Simulation summary

When strontium yttrium copper oxide (Sr2YCu3O7) (Pmmm) is calculated with r²SCAN, the volume per atom is 12.4 Å^3/atom. We ran r2SCAN+rVV10 on In2SbAs (I-42d) and found that its volume per atom is 31.2 Å^3/atom. We ran r²SCAN on Cs2SiH5F (I4mm) and found that its volume per atom is 17.8 Å^3/atom. We ran r²SCAN on hafnium niobium indium carbide (Hf4Nb2In3C3) (C2/c) and found that its volume per atom is 16.9 Å^3/atom. When strontium palladium gallium silicide (Sr2Pd3GaSi4) (P-4m2) is calculated with r²SCAN, the volume per atom is 18.6 Å^3/atom. We ran r²SCAN on dysprosium cobalt indium germanide (Dy7Co4InGe12) (P4/m) and found that its volume per atom is 18.5 Å^3/atom. Measurements on Dy7Co4InGe12 (P4/m) find a volume of 18.66 Å³/atom (293 K, diffraction). We ran r2SCAN+rVV10 on antimony arsenide (C2/m) and found that its volume per atom is 27.3 Å^3/atom. Measurements on SbAs (R-3m) find a volume of 25.35 Å³/atom (diffraction). We ran r2SCAN+rVV10 on C4H5BK2O7 (P2_12_12_1) and found that its volume per atom is 11.2 Å^3/atom. In experiments on it, the volume is 11.74 Å³/atom (296 K, diffraction). We ran r²SCAN on the Y-Mg-Ni compound YMgNi2 (Amm2) and found that its volume per atom is 17.8 Å^3/atom. When C15H18Cl2O (C2) is calculated with r2SCAN+rVV10, the volume per atom is 9.5 Å^3/atom. When iridium vanadium sulfide (IrV2S6) (P-1) is calculated with r2SCAN+rVV10, the volume per atom is 18.4 Å^3/atom. We ran r2SCAN+rVV10 on potassium yttrium cadmium chloride (KYCdCl6) (P-31c) and found that its volume per atom is 29.6 Å^3/atom. When the Sc-Zr-Ni-Pt compound ScZrNiPt (F-43m) is calculated with r²SCAN, the volume per atom is 17.2 Å^3/atom. When the Sr-Ag-In compound Sr2AgIn2 (C2/m) is calculated with r²SCAN, the volume per atom is 31.0 Å^3/atom. We ran r²SCAN on Sc5Ti5Sn6 (Amm2) and found that its volume per atom is 21.1 Å^3/atom. When CuSb(PO4)2 (P21/m) is calculated with r²SCAN, the volume per atom is 12.3 Å^3/atom. When the Hf-Cr-Mn compound Hf3Cr2Mn7 (R-3m) is calculated with r²SCAN, the volume per atom is 15.4 Å^3/atom. When titanium nickel germanide (TiNi4Ge) (C2/m) is calculated with r²SCAN, the volume per atom is 11.6 Å^3/atom. We ran r²SCAN on cesium palladium fluoride (Cs2PdF5) (P4/mmm) and found that its volume per atom is 22.1 Å^3/atom. We ran r²SCAN on sodium indium germanide (Na5InGe2) (P2_1/m) and found that its volume per atom is 27.8 Å^3/atom. We ran r2SCAN+rVV10 on C26H24Cl2CoN4O8 (P-1) and found that its volume per atom is 10.2 Å^3/atom. We ran r²SCAN on the Ca-Y-Pt compound Ca3YPt8 (R3m) and found that its volume per atom is 18.7 Å^3/atom. When PmSnSbO6 (P-31c) is calculated with r²SCAN, the volume per atom is 13.7 Å^3/atom. When francium calcium hydride (Fr2CaH4) (I4/mmm) is calculated with r²SCAN, the volume per atom is 24.2 Å^3/atom. We ran r²SCAN on the La-Co-Au compound La6CoAu2 (P2_1/c) and found that its volume per atom is 31.3 Å^3/atom. We ran r²SCAN on lanthanum cobalt nitride (LaCoN) (P4_2/mmc) and found that its volume per atom is 16.6 Å^3/atom. We ran r2SCAN+rVV10 on FeSe2F2 (Cmmm) and found that its volume per atom is 18.9 Å^3/atom. We ran r²SCAN on barium ytterbium silver sulfide (Ba2YbAg5S6) (C2/m) and found that its volume per atom is 23.1 Å^3/atom. When the La-Ru-Zn compound LaRuZn (P2_1/c) is calculated with r²SCAN, the volume per atom is 21.2 Å^3/atom. When bismuth copper vanadium oxide (Bi2CuVO7) (P-1) is calculated with r²SCAN, the volume per atom is 13.6 Å^3/atom. When barium aluminum tin silicide (Ba3Al2SnSi) (Imm2) is calculated with r²SCAN, the volume per atom is 33.9 Å^3/atom. When the V-Ni-Pd compound V2Ni3Pd (Pmm2) is calculated with r²SCAN, the volume per atom is 11.9 Å^3/atom.